Simulation summary

Compound  Symmetry  Case  experiment  Theory  Calculated E_gap [eV]
Mg3ZnTe4  P-43m  +4.5% biaxial strain in the (111) plane, other dimensions held  -  MS1  1.93
alpha-SrAl2O4  -  -  optical gap = 6.5 eV (onset of fundamental absorption in VUV spectra)  DSH  8.18
MgPd2In  Fm-3m  -  -  PBEsol  0.00
Ca2RhPt3  R-3m  -  -  HSE06  0.00
tetragonal Y3Pd2Al  P4/mmm  -  -  PBEsol  0.00
orthorhombic ZrCu2Ge2  Fmmm  -  -  r2SCAN  0.00
orthorhombic BaCu2HfS4  I222  -  -  evGW0@r2SCAN  2.27
2-MnP4  P-1  (010) biaxial strain, ε = -1%  unstrained MnP4 (monoclinic 8-layer (8L), C2/c): band gap = 0.28 eV (single crystal, thermal gap, twice the resistivity activation energy, resistivity vs temperature)  r2SCAN  0.64
orthorhombic TaW3Si8  Pmmm  -  -  PBEsol  0.00
hexagonal Ta2Si  P6_3/mmc  -  Ta2Si (I4/mcm): band gap = 0 eV (metallic, no gap)  HSE06  0.00
rhombohedral PbGe4SiN8  R3m  -  -  BLYP  0.87
monoclinic ordered In1.5Al0.5S3  Cm  under 2 GPa  -  r2SCAN+D3(BJ)  0.80